Calculated properties

revPBE+D3 gives CsH₂PO₄ [P2₁/m, no. 11] a longitudinal sound velocity of 3.20 km/s, a speed of sound (shear) of 1.67 km/s and a Debye temp. of 213 K.

revPBE predicts that beta-NaFeO2-type GaLiS₂ has an a of 6.661 Å, a b-axis length of 8.024 Å and a length of lattice vector c of 6.364 Å. Experiment gives it a = 6.519, b = 7.872, c = 6.238 Å (diffraction, on the paper's own axes).

r²SCAN0 predicts that chalcopyrite ZnGeAs₂ [I-42d, no. 122] has a modulus of elasticity in shear (isotropic) of 47.4 GPa, a Young's modulus of a randomly oriented polycrystal of 118 GPa, an effective isotropic Poisson ratio of 0.240, a C11 of 119 GPa, a C12 of 52.7 GPa and a C13 of 54.2 GPa.

r²SCAN+D3 gives AlB2-type ZrB₂ [P6/mmm, no. 191] a modulus of elasticity in shear (isotropic) of 245 GPa, a Young's modulus of a randomly oriented polycrystal of 553 GPa, an effective isotropic Poisson ratio of 0.130, a C11 of 592 GPa, a C12 of 54.3 GPa and a C13 of 125 GPa. As measured, ZrB2 (P6/mmm) has a shear modulus of 231.7 GPa (single crystal, 300 K, rectangular parallelepiped resonance), a Young's modulus of 450 GPa (ceramic), a Poisson's ratio of 0.11 (polycrystal), a C11 of 567.8 GPa (single crystal, 300 K), a C12 of 56.9 GPa (single crystal, 300 K) and a C13 of 120.5 GPa (single crystal, 300 K).

revPBE+D3 gives Fe₁₄Y₂B [P4₂/mnm, no. 136] an a of 8.626 Å and a length of lattice vector c of 11.762 Å. As measured, it has a = 8.761, c = 12.032 Å (300 K).

r²SCAN0 predicts that Ca2N [R-3m] has a compression modulus of 37 GPa. In experiments on it, the bulk modulus is 45 GPa (synchrotron powder XRD in a diamond-anvil cell at room temperature).

PBE gives Ag₂Lu [I4/mmm, no. 139] an E_f of -0.3 eV/atom.

RPBE predicts that InBiBa₂S₅ [Cmc2₁, no. 36] has an E_f of -1.2 eV/atom.

revPBE gives BaSn2S5 [Pccn] an a of 6.795 Å, a b-axis length of 10.953 Å and a length of lattice vector c of 12.096 Å. In the lab, BaSn2S5 (Pccn) shows a = 6.674, b = 10.607, c = 11.394 Å (293 K, diffraction, on the paper's own axes).

MS2 gives OsGe₂ [C2/m, no. 12] an E_f of -0.1 eV/atom.

rev-vdW-DF2 gives zinc-blende HgTe a modulus of elasticity in shear (isotropic) of 12.0 GPa, a Young's modulus of a randomly oriented polycrystal of 32.4 GPa, an effective isotropic Poisson ratio of 0.356, a C11 of 46.0 GPa, a C12 of 33.1 GPa and a C13 of 33.1 GPa. When HgTe (F-43m) is measured, the shear modulus is 14.7 GPa, the Young's modulus is 39.4 GPa (290 K, Hill average from single-crystal stiffnesses), the Poisson's ratio is 0.35 (290 K, Hill average from single-crystal stiffnesses), the C11 is 53.6 GPa (zinc blende, 300 K) and the C12 is 38.1 GPa (zincblende, 290 K).

LAK predicts that In₂CdS₄ [Fd-3m, no. 227] has an average volume per atom of 24 Å3/atom. Measurements on it find a volume of 22.48 Å³/atom (diffraction).

HSE06 predicts that KSb [P21/c] (on the r2SCAN+rVV10 structure) has a theoretical lowest direct bandgap of 1.25 eV. In the lab, it shows a band gap of 0.9 eV.

AM05 predicts that L21 SnVFe₂ has an a of 5.915 Å. In the lab, it shows a = 5.959 Å (diffraction).

r²SCAN+D4 predicts that Ga₂SrO₄ [P2₁/c, no. 14] has an E_f of -2.5 eV/atom.

HSEsol gives EuGa2Se4 [Fddd] a net magnetic moment μ of 0.0 μB per atom.

PBEsol gives ZnNa₂Ge₂S₆ [Cc, no. 9] an a of 7.278 Å, a b-axis length of 12.315 Å, a length of lattice vector c of 11.446 Å and a β of 100.72 deg.

r²SCAN+rVV10 predicts that ZnEuGeS₄ [Fddd, no. 70] has a spin moment of europium of 6.80 μ_B.

PBE0 predicts that Mn₂SiO₄ olivine has a compression modulus of 127 GPa. When it is measured, the bulk modulus is 129.8 GPa (single crystal, 295 K, Brillouin spectroscopy).

r²SCAN+rVV10 gives scacchite (MnCl₂) an average volume per atom of 22 Å3/atom.

HSEsol gives L12 ScPt3 [Pm-3m] a net magnetic moment μ of 0.1 μB per atom.

revPBE predicts that alpha-CsCl (remark: of the electrons alone, at long wavelengths) has an index of refraction (n) of 1.59 and a birefringence Δn of 0.000. When CsCl (Pm-3m) is measured, the refractive index is 1.64 (at 589.3 nm).

r²SCAN+D3 gives stibnite Sb₂S₃ [Pnma, no. 62] an E_f of -0.3 eV/atom. When it is measured, the formation enthalpy is -157.7 kJ/mol (298 K).

MS2 gives BaPd(IO3)4 [P1] an E_f of -0.8 eV/atom.

PBEsol predicts that tetragonal CsAuCl3 perovskite [I4/mmm] has an a of 7.331 Å and a length of lattice vector c of 10.842 Å. As measured, it has a = 7.49, c = 10.87 Å (tetragonal perovskite superlattice).

OFR2 gives rutile MgF2 [P42/mnm] (remark: without LO-TO splitting) a highest optical phonon frequency at Γ of 517 cm^-1. When it is measured, the highest zone-centre phonon is 511.2 cm⁻¹ (rutile, single crystal, 300 K, Raman spectroscopy).

PBE0 predicts that Rb₄GeP₄S₁₂ [C2/c, no. 15] (based on the r²SCAN-rVV10 crystal structure) has a theoretical lowest direct bandgap of 3.92 eV.

vdW-DF3-opt2 predicts that GdIr2 [Fd-3m] has an average volume per atom of 18 Å3/atom. In the lab, it shows a volume of 17.93 Å³/atom (diffraction).

r²SCAN+D4 gives 2H-SnS₂ a modulus of elasticity in shear (isotropic) of 21.6 GPa, a Young's modulus of a randomly oriented polycrystal of 53.5 GPa, an effective isotropic Poisson ratio of 0.236, a C11 of 134 GPa, a C12 of 35.0 GPa and a C13 of 9.8 GPa.

B3LYP predicts that zinc-blende BP [F-43m] has a C33 of 356 GPa, a C44 of 194 GPa and a C66 of 194 GPa. Experiment gives it a C44 of 160 GPa (zincblende, 298 K, Brillouin scattering).

revTPSS gives La3Te4 [I-43d] an a of 9.616 Å. Measurements on it find a = 9.621 Å (Th3P4 type).

optB86b-vdW gives sphalerite-type CdSe a modulus of elasticity in shear (isotropic) of 13.8 GPa, a Young's modulus of a randomly oriented polycrystal of 37.9 GPa, an effective isotropic Poisson ratio of 0.371, a C11 of 59.1 GPa, a C12 of 43.9 GPa and a C13 of 43.9 GPa. When CdSe (F-43m) is measured, the Young's modulus is 53 GPa (film, on GaSb (211)B substrate, nanoindentation). When CdSe (P63mc) is measured, the shear modulus is 15.3 GPa and the Poisson's ratio is 0.37.